We ran DFT-PBEsol on As1 Ca2 P1 Pb2 (P4mm, tetragonal) and found that its average volume per atom is 27.3 Å3/atom.

When InSnCu2 (P-3m1) (4 + 4 superlattice) is calculated with DFT-PBEsol, the average volume per atom is 18.2 Å3/atom.

We ran DFT-PBEsol on Hg2Ge2SeS (P21/m) (2 + 2 superlattice) and found that its average volume per atom is 22.6 Å3/atom.

We ran PET-MAD-S 1.6+D3(BJ) (machine-learned potential) on Cs1 Fr1 H2 Pt1 (P4/mmm, tetragonal) (2/2 superlattice) and found that its average volume per atom is 26.5 Å3/atom.

We ran DFT-PBEsol on Ga1 N1 Y3 (Pm-3m, cubic) and found that its average volume per atom is 20.7 Å3/atom.

We ran vdW-DF3-opt2 on CuCoO2 delafossite and found that its average volume per atom is 9.8 Å3/atom. Experiment gives it a volume of 10.05 Å³/atom (diffraction).

When Fe2Co4AlGa (P4/nmm) (2 + 2 superlattice) is calculated with DFT (r2SCAN), the average volume per atom is 11.3 Å3/atom.

When B2 MoW (Pm-3m) (1 + 1 superlattice) is calculated with WC, the average volume per atom is 15.7 Å3/atom.

When Au1 Sn1 (P6/mmm, hexagonal) (2/2 superlattice) is calculated with r²SCAN-L, the average volume per atom is 23.5 Å3/atom. Experimentally, Au1 Sn1 (P63/mmc) has a volume of 22.35 Å³/atom (diffraction).

When Mo2 P1 Si1 (P2_1/c, monoclinic) (2/2 superlattice) is calculated with PET-OMAD-S (machine-learned potential), the average volume per atom is 14.4 Å3/atom.

When Nb2NiRu (Pmma) (2 + 2 superlattice) is calculated with DFT-PBEsol, the average volume per atom is 14.6 Å3/atom.

We ran MACE-MPA-0 (machine-learned potential) on HfZrAl3 (C2) (4 + 4 superlattice) and found that its average volume per atom is 18.3 Å3/atom.

When delta′-NbN (P63/mmc) is calculated with PET-OMat-S (machine-learned potential), the average volume per atom is 10.9 Å3/atom. In experiments on NbN (P63/mmc), the volume is 10.55 Å³/atom (diffraction).

When Ni6CuAu (P2/c) (2 + 2 superlattice) is calculated with EAM (force field), the average volume per atom is 11.7 Å3/atom.

When Mg2CoRhGa3 (P2/m) (2 + 2 superlattice) is calculated with PET-OMat-S (machine-learned potential), the average volume per atom is 16.4 Å3/atom.

We ran hybrid DFT (HSE06) on Co1 Cr3 Ta2 (R-3m, rhombohedral) (remark: doubtful) and found that its average volume per atom is 13.8 Å3/atom.